compound, symmetry, case, functional, remark, result, measured
wurtzite GaN alloyed with Lu at 4.17% of the cation sites, -, "fully relaxed Ga₄₆Lu₂N₄₈ supercell, one special quasi-random structure", HSE06, not checked against measurements, lattice parameter a 3.207 angstrom; c-axis lattice parameter 5.198 angstrom, -
rutile TiO₂, -, "(110) film strained 25% of the way to the lattice of WO2, space group Imma, the ideal rutile cell's axes a ≤ b", PBEsol, not checked against measurements, lattice parameter a 4.637 angstrom; b-axis lattice constant 4.637 angstrom; c-axis lattice constant 2.897 angstrom; V/f.u. 31.14 Å3; largest absolute difference between a cell angle and 90° 0.8 °, -
polar Pca2₁ ZrO₂ with cation-site fractions of 12.5% Gd and 12.5% Ta, -, "fully relaxed Zr₂₄Gd₄Ta₄O₆₄ supercell, one special quasi-random structure", HSE06, not checked against measurements, lattice parameter a 5.298 angstrom; b lattice parameter 5.087 angstrom; c-axis lattice parameter 5.116 angstrom, -
YRhSi, Pnma, axes b < a < c, r2SCAN, -, lattice parameter a 6.897 angstrom; b lattice parameter 4.230 angstrom; c-axis lattice parameter 7.398 angstrom, -
"cubic rocksalt (B1) AlN with zinc and zirconium substituting 8.33% and 8.33% of the cations, respectively", -, "fully relaxed Al₄₀Zn₄Zr₄N₄₈ supercell, one special quasi-random structure", r2SCAN+rVV10, not checked against measurements, lattice parameter a 4.127 angstrom, -
perovskite-structured SrTiO₃, -, "epitaxial (001) film, -1% in-plane biaxial strain, I4cm symmetry, axes apc ≤ bpc", LDA, not checked against measurements, lattice parameter a 3.815 angstrom; b-axis lattice constant 3.815 angstrom; c-axis lattice constant 3.896 angstrom; V/f.u. 56.70 Å3; mean bridging-anion bond angle between neighbouring octahedra 170.4 °, -
rutile TiO₂, -, "C2/m phase, (111) film epitaxially constrained to the RhO₂ lattice, ideal rutile frame with a ≤ b", PBEsol, not checked against measurements; its symmetry isn't settled, lattice parameter a 4.537 angstrom; b-axis lattice constant 4.537 angstrom; c-axis lattice constant 2.970 angstrom; V/f.u. 30.55 Å3; largest absolute difference between a cell angle and 90° 1.7 °, -
YCuAl, #189, -, r2SCAN, -, lattice parameter a 7.027 angstrom; c-axis lattice parameter 4.003 angstrom, "a = 7.036, c = 4.03 Å (Fe2P type)"
a (100) superlattice of anatase TiO2 and SiO2, -, "1 and 1 cation planes in turn, stress-free, space group P21/m, the ideal anatase cell's axes", LDA, not checked against measurements, lattice parameter a 3.567 angstrom; b-axis lattice constant 3.507 angstrom; c-axis lattice constant 9.280 angstrom; V/f.u. 28.94 Å3; largest absolute difference between a cell angle and 90° 4.3 °, -
wurtzite AlN with O on 6.25% of the anion sites and compensating vacancies on 2.08% of the cation sites, -, "(0001) film at +2% biaxial strain, Al47N45O3 cell", r2SCAN, not checked against measurements, lattice parameter a 3.170 angstrom; c-axis lattice parameter 4.909 angstrom, -
ZnO in the B4 (wurtzite) structure, -, "(0001) film, equibiaxial strain -2% (tensile positive)", LDA, not checked against measurements, lattice parameter a 3.124 angstrom; c-axis lattice parameter 5.258 angstrom, -
wurtzite Al0.75Sc0.25N with Si on 6.25% of the cation sites and compensating vacancies on 2.08% of the cation sites, -, "(0001) film at -1% biaxial strain, one quasi-random Al32Sc12Si3N48 cell", LDA, not checked against measurements, lattice parameter a 3.162 angstrom; c-axis lattice parameter 4.992 angstrom, -
layered hexagonal (held flat) GaN with Be on 8.33% of the cation sites and O on 8.33% of the anion sites, -, "stress-free, one quasi-random Ga44Be4N44O4 cell", LDA, not checked against measurements, lattice parameter a 3.235 angstrom; c-axis lattice parameter 4.706 angstrom, -
wurtzite GaN with Be on 12.5% of the cation sites and Si on 12.5% of the cation sites, -, "stress-free, one quasi-random Ga36Be6Si6N48 cell", HSE06, not checked against measurements, lattice parameter a 3.110 angstrom; c-axis lattice parameter 5.059 angstrom, -
Mg-Mo co-doped wurtzite AlN with 37.5% Mg and 12.5% Mo on the cation sites, -, "fully relaxed Al₂₄Mg₁₈Mo₆N₄₈ supercell, one special quasi-random structure", PBEsol, not checked against measurements; an electronic state is unsure, lattice parameter a 3.276 angstrom; c-axis lattice parameter 4.990 angstrom, -
rock salt AlN with Ca on 16.7% of the cation sites and Si on 16.7% of the cation sites, -, "stress-free, one quasi-random Al32Ca8Si8N48 cell", PBEsol, not checked against measurements, lattice parameter a 4.218 angstrom, -
polar Pca2₁ phase of ZrO₂ with 3.12 cat.% Zn and compensating vacancies on 1.56% of O sites, -, "(001) film, equibiaxial strain -2%, one SQS realization, cell contents Zr₃₁ZnO₆₃", PBEsol, not checked against measurements, lattice parameter a 5.146 angstrom; b lattice parameter 4.948 angstrom; c-axis lattice parameter 5.152 angstrom, -
rutile-structured TiO₂ with 1 magnesium substituted for titanium and 1 missing oxygen atom per 8 formula units, -, "lowest-energy configuration found, (101) film coherently strained to SnO₂, space group P1, ideal rutile axes", PBEsol, not checked against measurements; for one orientation of the dopants, lattice parameter a 4.747 angstrom; b-axis lattice constant 4.770 angstrom; c-axis lattice constant 2.954 angstrom; V/f.u. 33.35 Å3; largest absolute difference between a cell angle and 90° 3.6 °, -
layered hexagonal (held flat) ZnO with Na on 16.7% of the cation sites and Al on 16.7% of the cation sites, -, "stress-free, one quasi-random Zn32Na8Al8O48 cell", r2SCAN, not checked against measurements, lattice parameter a 3.465 angstrom; c-axis lattice parameter 4.343 angstrom, -
layered hexagonal Al₀.₆₇Sc₀.₃₃N (layers constrained to be planar) doped with 18.8% Be on the cation sublattice and charge-compensated by 6.25% vacancies on the N sublattice, -, "fully relaxed Al₂₃Sc₁₆Be₉N₄₅ supercell, one special quasi-random structure", r2SCAN, not checked against measurements, lattice parameter a 3.411 angstrom; c-axis lattice parameter 4.267 angstrom, -
YCoC₂, #38, lattice parameters a < b < c, PBEsol, -, lattice parameter a 3.541 angstrom; b lattice parameter 4.469 angstrom; c-axis lattice parameter 5.895 angstrom, "a = 3.54, b = 4.52, c = 6.03 Å (on the paper's own axes)"
AuCu3-type LaPd₃, -, -, r2SCAN, -, lattice parameter a 4.202 angstrom, a = 4.233 Å (ordered Cu3Au type)
"polar orthorhombic (Pca21) ZrO2 with Ce on 6.25% of the cation sites, with the dopants filling adjacent cation planes in turn, normal to the polar phase's b axis", -, "stress-free, Zr30Ce2O64 cell", HSE06, not checked against measurements, lattice parameter a 5.287 angstrom; b lattice parameter 5.082 angstrom; c-axis lattice parameter 5.107 angstrom, -
Al-substituted wurtzite ZnO (cation-site fraction 12.5%) with compensating cation vacancies (cation-site fraction 6.25%), -, "fully relaxed Zn₃₉Al₆O₄₈ supercell, one special quasi-random structure", PBEsol, not checked against measurements, lattice parameter a 3.211 angstrom; c-axis lattice parameter 5.159 angstrom, -
"polar orthorhombic (Pca21) Hf0.5Zr0.5O2 with La on 3.12% of the cation sites, Ga on 3.12% of the cation sites and compensating vacancies on 1.56% of the O sites", -, "stress-free, one quasi-random Hf15Zr15LaGaO63 cell", r2SCAN, not checked against measurements, lattice parameter a 5.268 angstrom; b lattice parameter 5.045 angstrom; c-axis lattice parameter 5.101 angstrom, -
zincblende Al₀.₈₃Sc₀.₁₇N with 2.08% Lu cation substitution, -, "fully relaxed Al₃₉Sc₈LuN₄₈ supercell, one special quasi-random structure", r2SCAN+rVV10, not checked against measurements, lattice parameter a 4.463 angstrom, -
planar-constrained hexagonal h-ZnO with 75% of the cations replaced by Mg, -, "fully relaxed Mg₃₆Zn₁₂O₄₈ supercell, one special quasi-random structure", r2SCAN+rVV10, not checked against measurements, lattice parameter a 3.467 angstrom; c-axis lattice parameter 4.225 angstrom, -
polar Pca2₁ phase of Hf₀.₅Zr₀.₅O₂ with 12.5 cat.% Yb and compensating vacancies on 3.12% of O sites, -, "fully relaxed Hf₁₄Zr₁₄Yb₄O₆₂ supercell, one special quasi-random structure", HSE06, not checked against measurements, lattice parameter a 5.255 angstrom; b lattice parameter 5.078 angstrom; c-axis lattice parameter 5.124 angstrom, -
Ca-Hf co-doped wurtzite AlN with 16.7% Ca and 16.7% Hf on the cation sites, -, "(0001) film, equibiaxial strain +3%, one SQS realization, cell contents Al₃₂Ca₈Hf₈N₄₈", r2SCAN+rVV10, not checked against measurements, lattice parameter a 3.397 angstrom; c-axis lattice parameter 4.970 angstrom, -
"polar orthorhombic (space group No. 29) ZrO₂ with La on 6.25% of cation sites, compensating V_O on 1.56% and uncompensated V_O on 1.56% of O sites", -, "fully relaxed Zr₃₀La₂O₆₂ supercell, one special quasi-random structure", LDA, not checked against measurements, lattice parameter a 5.232 angstrom; b lattice parameter 5.034 angstrom; c-axis lattice parameter 5.069 angstrom, -
polar Pca2₁ phase of HfO₂ with 6.25 cat.% Gd and compensating vacancies on 1.56% of O sites, -, "(001) film, equibiaxial strain -1%, one SQS realization, cell contents Hf₃₀Gd₂O₆₃", LDA, not checked against measurements, lattice parameter a 5.147 angstrom; b lattice parameter 4.946 angstrom; c-axis lattice parameter 5.065 angstrom, -
wurtzite AlN doped with Ca on 6.25% of cation sites and charge-compensated by vacancies on 2.08% of the N sites, -, "fully relaxed Al₄₅Ca₃N₄₇ supercell, one special quasi-random structure", PBEsol, not checked against measurements, lattice parameter a 3.156 angstrom; c-axis lattice parameter 5.002 angstrom, -